Computed values

Formula, Symmetry, Case, expt., Method, Remark, Result
β-SiC, -, -, "band gap = 2.2 eV (3C, 298 K)", DD-PBE0, -, computed maximum gap around the Fermi energy 2.327 eV; computed E_LUMO − E_HOMO 2.327 eV
ordered Mg0.5Zn1.5SnO4, "C2/m, monoclinic", "fluorine substitutional on oxygen (FO) (next to 1 Mg, 2 Sn and 1 Zn), sublattice concentration 1/16", -, r2SCAN, -, computed maximum gap around the Fermi energy 1.556 eV; computed E_LUMO − E_HOMO 0.000 eV
Fr3Cu3As2, "R-3m, rhombohedral", "sulfur substitutional on arsenic (SAs), sublattice concentration 1/8", -, HSE06, -, computed maximum gap around the Fermi energy 1.640 eV; computed E_LUMO − E_HOMO 0.000 eV
InGa3P3Sb, Pm, "neutral Ga-on-In antisite, 32-atom cell", -, HSE06, -, computed maximum gap around the Fermi energy 0.595 eV; computed E_LUMO − E_HOMO 0.595 eV
Al7P3As3Sb, "Imm2, orthorhombic", -, -, r2SCAN+rVV10, -, computed maximum gap around the Fermi energy 1.112 eV; computed E_LUMO − E_HOMO 1.112 eV
Cs3PS3, R3m, "neutral S vacancy, 28-atom cell", -, HSE06, -, computed maximum gap around the Fermi energy 1.821 eV; computed E_LUMO − E_HOMO 1.821 eV
Ga6AlAs4Sb3, P1, "neutral Ga vacancy (site 6 of 6), 28-atom cell", -, HSE06, -, computed maximum gap around the Fermi energy 0.514 eV; computed E_LUMO − E_HOMO 0.000 eV
ordered PbS0.75Se0.25, "Fmm2, orthorhombic", "indium substitutional on lead (InPb) (next to 5 S and 1 Se), sublattice concentration 1/16", -, HSE06, -, computed maximum gap around the Fermi energy 0.296 eV; computed E_LUMO − E_HOMO 0.000 eV
ordered InP0.5As0.5, "I2_12_12_1, orthorhombic", "lead substitutional on indium (PbIn) (site 2 of 3), sublattice concentration 1/16", -, HSE06, -, computed maximum gap around the Fermi energy 0.318 eV; computed E_LUMO − E_HOMO 0.000 eV
Y3SbO7, "Cmcm, orthorhombic", -, -, r2SCAN0, -, computed maximum gap around the Fermi energy 6.136 eV; computed E_LUMO − E_HOMO 6.136 eV
orthorhombic SiSe2, -, "ruthenium substitutional on silicon (RuSi), sublattice concentration 1/12", undoped SiSe2 (phase not stated): band gap = 2.4 eV, r2SCAN+D3(BJ), -, computed maximum gap around the Fermi energy 0.710 eV; computed E_LUMO − E_HOMO 0.710 eV
ZrS3, P21/m, "Ge substituting for S (site 2 of 3), 1 in 24", undoped ZrS3 (P21/m): optical gap = 2.0 eV (rounded literature value), MS-PBEl, doubtful, computed maximum gap around the Fermi energy 0.483 eV
LaSe2, "P2_1/c, monoclinic", "sulfur substitutional on selenium (SSe) (next to 1 Se), sublattice concentration 1/16", "LaSe2 (P21/c): band gap = 1.06 eV (film, optical transmission)", r2SCANh, -, computed maximum gap around the Fermi energy 1.067 eV; computed E_LUMO − E_HOMO 1.067 eV
Zn2HfO4, "Imma, orthorhombic", "cadmium substitutional on zinc (CdZn) (4-fold site), sublattice concentration 1/8", -, DD-PBE0, -, computed maximum gap around the Fermi energy 4.157 eV; computed E_LUMO − E_HOMO 4.157 eV
BeZn3Te4, P3m1, "Sb substituting for Te (site 3 of 4), 1 in 16", -, PBEsol, -, computed maximum gap around the Fermi energy 1.312 eV; computed E_LUMO − E_HOMO 0.000 eV
CdI2-type SiS2, -, "magnesium substitutional on silicon (MgSi), 6.25% Mg doping", -, r2SCAN+rVV10, -, computed maximum gap around the Fermi energy 1.548 eV; computed E_LUMO − E_HOMO 0.000 eV